First-principles data

When Y4As2Se3 (P-6m2, hexagonal) is calculated with DFT (r2SCAN) (remark: without LO-TO splitting), the highest phonon wavenumber at q = 0 (without LO–TO splitting) is 243 cm⁻¹.

In the lab, unstrained CsI (Pm-3m) shows a band gap of 6.2 eV. When CsCl-type CsI ((110) in-plane biaxial strain of -3.6%, no out-of-plane cell relaxation) is calculated with GW (G0W0 from LDA), the theoretical min. direct gap is 5.705 eV.

When Ti4C3N (Pm-3m, cubic) is calculated with DFT (PBEsol), the volume is 9.7 Å³ per atom.

When AlCoPtNi (Pmmm) (+2% uniaxial strain along [001]) is calculated with DFT (PBE), the electronic DOS in a window of about ±0.2 eV centered on the Fermi energy is 0.994 states/eV per atom, the mean Fermi speed is 2.292 10⁵ m/s, the spin polarisation near the Fermi level is -66.64 % and the largest local spin magnetic moment μ_spin is 1.347 μB.

We ran DFT (PBEsol) on Zn2SSe (P-4m2, tetragonal) ((100) in-plane biaxial strain of +3%, no out-of-plane cell relaxation) and found that its average nearest-neighbour interatomic distance is 2.404 angstrom, its smallest first-neighbour distance of zinc is 2.376 angstrom and its maximum distance from Zn to its first-shell neighbors is 2.480 angstrom.

We ran MACE-MPA-0 (machine-learned potential) on Au2Ni3Sb2 (Cm, monoclinic) (remark: without LO-TO splitting) and found that its highest phonon wavenumber at q = 0 (without LO–TO splitting) is 196 cm⁻¹.

When Ga3PAs2 (P3m1) (-0.75% biaxial strain in the (0001) plane) is calculated with SevenNet-0 (machine-learned potential), the elastic strain energy is 0.933 meV per atom and the mean biaxial stress (tension positive) is -0.886 GPa.

Experiment gives WP (Pnma) a volume of 14.39 Å³/atom (diffraction). When WP (P-6m2, hexagonal) is calculated with DFT (PBE), the volume is 14.6 Å³ per atom.